Calculated properties

[hybrid DFT (HSE06)] LiAs5O12 [P-31m]: volume = 10.4 Å³/atom
[DFT (r2SCAN)] Mn2Ti3Sb3O [No. 193]: volume = 16.4 Å³/atom
[DFT (r2SCAN)] YbZn2Al2 [I4/mmm]: bulk modulus = 76 GPa
[r²SCAN+rVV10] LuNaTe2 [No. 166]: volume = 30.1 Å³/atom
[DFT (r2SCAN)] Ni6Mn2H [No. 164]: volume = 10.2 Å³/atom
[DFT-PBEsol] Li2Co2GeS5 [C2]: theoretical bandgap = 0.09 eV
[DFT (r2SCAN)] KCuTe2 [P4/nmm]: bulk modulus = 28 GPa
[DFT-PBE] SrSeO3 (strontium selenite) [No. 11]: magnetic moment = 0.00 μ_B/atom
[r²SCAN+U] NiBiNa4O6 [No. 5]: ΔEf = -1.50 eV per atom
[DFT (r2SCAN)] NiRhP [P4/nmm], (101) surface, no spin: workfunction = 4.74 eV
[r²SCAN+U fit to orders] RbCoSe2O8 [No. 147]: θCW (fit to energies of magnetic configurations) = 18 K
[DFT (r2SCAN)] ordered ZnSnAs0.5P1.5 [No. 160]: volume = 23.3 Å³/atom
[DFT-PBE] W3U2Si4 [No. 14]: maximum atomic magnetic moment μ_max = 1.52 μB, μ_0M_s = 0.28 T, magnitude of the spin polarisation P at the Fermi energy = 33 %, energy of the lowest non-ferromagnetic order relative to the ferromagnetic state = 4 meV per magnetic atom
[DFT-PBE] ScS (scandium monosulphide) [No. 194]: volume = 18.1 Å³/atom; vs lab value: ScS (Fm-3m): volume 17.23 Å³/atom (diffraction)
[r²SCAN+rVV10] SnAg2Se3 [No. 44]: ΔEf = -0.25 eV per atom
[DFT (r2SCAN)] Sn2Ti2Th2O3 [No. 139]: magnetic moment = 0.00 μ_B/atom
[DFT (r2SCAN)] Na2InGaTe4 [I-4]: shear modulus μ = 6.9 GPa, Young's modulus = 18.9 GPa
[r²SCAN+rVV10] Cs2CuInCl6 [P63mc]: crystal density = 4.06 g/cc, decomposition energy (negative if stable) = 14 meV/atom, energy of cohesion = 3.34 eV per atom
[DFT (r2SCAN)] Ni2SrP4 [No. 70]: magnetic moment = 0.00 μ_B/atom
[DFT (r2SCAN)] MnCoCuO4 [No. 74]: maximum atomic magnetic moment μ_max = 2.69 μB, μ_0M_s = 0.52 T, energy of the lowest non-ferromagnetic order relative to the ferromagnetic state = 3 meV per magnetic atom
[DD-r²SCANH] AlSi2O5F [No. 1]: lowest direct band-to-band transition energy minus band gap in DD-r2SCANH = 0.00 eV
[DFT (r2SCAN)] RhFeCaAs2 [No. 119]: ΔEf = -0.68 eV per atom
[DFT (r2SCAN)] AgCuF3 [C2/c]: magnetic moment = 0.00 μ_B/atom
[hybrid DFT (HSE06)] SiAs [R3m]: theoretical smallest direct gap = 2.58 eV; vs lab value: SiAs (C2/m): band gap 1.45 eV (powder, diffuse reflectance)
[r²SCAN+rVV10] Na2In2GeS6 [I-42d]: ΔEf = -0.88 eV per atom
[DFT (r2SCAN)] ScTb3S6 [No. 12] (remark: 4f moments left out): magnetic moment = 0.00 μ_B/atom
[DFT (r2SCAN)] ordered Zr0.5Ti0.5Te2 [No. 10]: theoretical bandgap = 0.00 eV
[DFT-PBE] InKSe2 [No. 140]: crystal density = 4.31 g/cc, decomposition energy (negative if stable) = 12 meV/atom, energy of cohesion = 3.01 eV per atom
[a test of r²SCAN+U's magnetic order (no splitting calculated)] MnFeIn2O6 [Pc]: average altermagnetic spin splitting (HSE06) = 0.000 eV
[DFT-PBE] TiBaTeO6 [No. 149]: crystal density = 4.85 g/cc, decomposition energy (negative if stable) = -40 meV/atom, energy of cohesion = 5.38 eV per atom
[DFT (r2SCAN)] Ru2BaO6 [No. 22]: crystal density = 5.86 g/cc, decomposition energy (negative if stable) = 66 meV/atom, energy of cohesion = 5.12 eV per atom
[rev-vdW-DF2] NaN3 (sodium azide) [No. 194]: crystal density = 1.44 g/cc, decomposition energy (negative if stable) = 374 meV/atom; vs lab value: NaN3 (F5_1, trigonal, R-3m): density 1.846 g/cm³